## CuPd [C2/m, monoclinic]
r2SCAN meta-GGA results
volume: 13.3 A^3/atom
observed: CuPd (Pm-3m): volume = 13.34 Å³/atom (diffraction)

## Ag3Ge [Pm-3m]
PET-OMAD-S (machine-learned potential) results
volume: 16.8 A^3/atom